Simulation summary

Formula & Space group & System & experimental value & Method & Result \\
\hline
strontium ruthenium antimonide Sr₃RuSb₃ & P1 & - & - & r²SCAN+rVV10 & computed band gap Eg 0.00 eV \\
iron oxide Fe₃₂O₃₅ & P1 & - & - & r²SCAN+U & maximum atomic magnetic moment μ_max 3.90 μ_B; μ_0M_s 0.00 T; magnetic energy difference ΔE = E_other − EFM (lowest-energy other order) -61 meV per magnetic atom \\
CuTiO2(TeO3) & Pna21 & - & - & r²SCAN+rVV10 & computed Eg^dir 1.56 eV \\
zirconium tin selenide ZrSnSe₃ & Pnma & - & band gap = 1.07 eV (orthorhombic needle-like phase, powder, diffuse reflectance) & G0W0 with spin-orbit coupling & computed band gap Eg 1.56 eV \\
vanadium molybdenum fluoride VMoF₈ & C2/m & - & - & HSE06+D3 & computed Eg^dir 1.51 eV; crystal density 3.94 g/cc \\
GeO₂ (germanium dioxide) & I4/m & - & - & DD-RSH-CAM with spin-orbit coupling & computed DD-RSH-CAM minimum direct gap minus fundamental gap 0.00 eV \\
Y2Co2Pd & I4/mmm & - & - & r2SCAN meta-GGA & volume 19.2 Å³/atom \\
ordered Sr₀.₅Ca₀.₅AuAs & Pnnm & - & - & r²SCAN+rVV10 & net spin moment 0.00 μ_B/atom \\
Ba₂FeMnO₁₂SbSr₂W & P4₂ & - & - & r2SCAN meta-GGA & maximum altermagnetic splitting ΔE_max 0.57 eV; mean altermagnetic spin-splitting energy ⟨ΔE⟩ 0.163 eV; energy of the lowest non-altermagnetic order relative to the lowest altermagnetic order 10.1 meV per magnetic atom \\
lithium copper vanadium oxide Li₂CuVO₄ & Pna2₁ & element: Li & - & r²SCANh & average binding energy per Li atom 3.92 eV; average open-circuit voltage (OCV) for full lithium removal 3.92 V; ΔV/V0 on Li insertion (V0 = volume of the Li-free host) -9.4 %; energy above the convex hull of competing phases for the host emptied of all lithium 189 meV/atom; computed band gap after complete Li removal 1.02 eV; gravimetric energy density as a cathode for Li-ion batteries 1093 Wh/kg \\
scandium aluminum oxide ScAl₃O₆ & Cc & - & - & r2SCAN meta-GGA & net spin moment 0.00 μ_B/atom \\
zirconium tin tungsten nitride ZrSnW₂N₆ & R3 & element: Sn & - & r²SCAN+rVV10, calibrated & ¹¹⁹Sn Mössbauer isomer shift 1.71 mm/s \\
intermetallic VCo₃Pd₂ & C2/m & - & - & GGA-PBEsol & shear elastic modulus 91 GPa; Young's modulus E 239 GPa \\
FeOs & P4/nmm & - & - & r2SCAN meta-GGA & B0 238 GPa \\
AgSb₂TaTe₆ & P-1 & - & - & r²SCAN+rVV10 & net spin moment 0.00 μ_B/atom \\
SbO₂ (antimony tetroxide) & P-1 & (100) facet & - & r2SCAN meta-GGA & surface energy γ 0.63 J m⁻² \\
intermetallic Mn₃Pt & P-4m2 & - & - & r2SCAN meta-GGA & crystal density 10.25 g/cc; cohesive energy (E_coh) 4.31 eV atom⁻¹; DOS at EF 0.59 per eV per atom \\
yttrium copper sulfide YCu₅S₄ & C2/m & - & - & r²SCAN+rVV10 & E_form -0.75 eV atom⁻¹ \\
lutetium copper oxide LuCuO₃ & P-1 & - & - & r²SCAN+U & E_form -2.27 eV atom⁻¹ \\
GeInSi & Cmcm & - & - & r2SCAN meta-GGA & crystal density 5.16 g/cc; cohesive energy (E_coh) 3.62 eV atom⁻¹; DOS at EF 0.17 per eV per atom \\
V2AsSe2 & C2/m & - & - & r²SCAN+rVV10 & E_form -0.79 eV atom⁻¹ \\
BaYNiO4 & Pnma & - & - & r²SCAN+U & E_form -2.64 eV atom⁻¹ \\
Zr3V3C & Fd-3m & - & - & GGA-PBEsol & volume 15.8 Å³/atom \\
Al₂C₃OTi₂ & P-3m1 & - & - & r2SCAN meta-GGA & crystal density 3.88 g/cc; energy relative to the most stable decomposition products 164 meV/atom; cohesive energy (E_coh) 6.36 eV atom⁻¹; DOS at EF 0.13 per eV per atom \\
copper gold selenide CuAu₅Se₃ & P-1 & - & - & r²SCAN+rVV10 & crystal density 11.58 g/cc; energy relative to the most stable decomposition products 41 meV/atom; cohesive energy (E_coh) 3.52 eV atom⁻¹; DOS at EF 0.31 per eV per atom \\
tantalum manganese cobalt boride Ta₂MnCo₅B₂ & P4/mbm & - & - & r2SCAN meta-GGA & E_form -0.39 eV atom⁻¹ \\
PdTa2O7 & Pnma & - & - & r²SCAN+rVV10 & volume 11.5 Å³/atom \\
barium indium oxide Ba₈In₆O₁₇ & C2/m & - & - & r2SCAN meta-GGA & E_form -2.31 eV atom⁻¹ \\
intermetallic TcMnOs₆ & P-6m2 & - & - & r2SCAN meta-GGA & E_form -0.01 eV atom⁻¹ \\
intermetallic SrTi₃Ag₅ & Pmma & - & - & r2SCAN meta-GGA & net spin moment 0.00 μ_B/atom \\
GeN₂Zn₂ & Pm & - & - & r2SCAN meta-GGA & E_form -0.22 eV atom⁻¹ \\
B₂S₂Se & P2₁/c & - & - & r²SCAN+rVV10 & computed band gap Eg 1.86 eV \\